DFT results

| compound | symmetry | method | computed band-gap energy [eV] | observed |
|---|---|---|---|---|
| ordered Zn0.5Cd0.5Se | #26 | OFR2 | 1.0 | Zn0.5Cd0.5Se (alloy, F-43m): band gap 2.1 eV (experimental value quoted from Adachi's 2009 compilation) |